Calculated properties

Experimentally, GaSe (P63mc) has a band gap of 2.3 eV (film, 3 layers, 77 K, scanning tunnelling spectroscopy). We ran r2SCAN0 on delta-GaSe [P63mc] (-2% uniaxial strain along [1-100]) and found that its calculated band gap is 2.68 eV.